Calculated properties

Ti3MoSi3Ge in Pm; r2SCAN meta-GGA; volume: 14.8 Å³/atom
ordered MnP0.5As0.5 in Pmn2_1, -1.5% isotropic strain within the (001) plane; MACE-MPA-0 (machine-learned potential); energy relative to the unstrained cell: 4.119 meV/atom; mean in-plane stress, positive in tension: -3.513 GPa
Pb5SSe2Te2 in Imm2; HSEsol; calculated band gap: 0.60 eV
WRuN in P4/nmm, uniaxial strain ∥ [100]: -2.4%; r2SCAN meta-GGA; volume: 11.4 Å³/atom
rutile GeO2 in P42/mnm; DFT (PBE); energy relative to the P6222 structure: -57.34 meV/atom
potarite (PdHg) in P4/mmm, +4.5% biaxial strain in the (001) plane; PET-OMat-S (machine-learned potential) (remark: without LO-TO splitting); highest zone-center phonon frequency: 137 cm-1
HfNiGe in P4/nmm; DFT (PBE); density: 10.93 g/cm³; mean distance to the nearest neighbour: 2.565 Å; lattice constant a: 3.835 Å; lattice constant c: 6.401 Å; mean distance from the Hf site to its 13 nearest neighbours: 3.018 Å
ordered In0.5Ga0.5Se in I4cm; PET-MAD-S 1.6 (machine-learned potential) (remark: doubtful: it includes the strain energy of another functional's geometry); energy relative to the P3m1 structure: 55.44 meV/atom
Ge2HfSnO6 in P4/mmm; MACE-MPA-0 (machine-learned potential); volume: 13.6 Å³/atom
Sc6InN7 in R-3m, +2% (0001) biaxial strain, out-of-plane dimension fixed; DFT (PBEsol); energy relative to the unstrained cell: 13.90 meV/atom; mean in-plane stress, positive in tension: 9.675 GPa
PtS2 in P-3m1, +3% uniaxial deformation along [1-100], cell otherwise fixed; PBE+D3(BJ) (remark: without LO-TO splitting); highest zone-center phonon frequency: 324 cm-1; vs experiment: PtS2 (P-3m1): highest zone-centre phonon = 343 cm⁻¹ (film, Raman)
VSnS4, isolated sheet; DFT (PBEsol); density of states within about 0.2 eV of the Fermi level: 0.445 states/eV per atom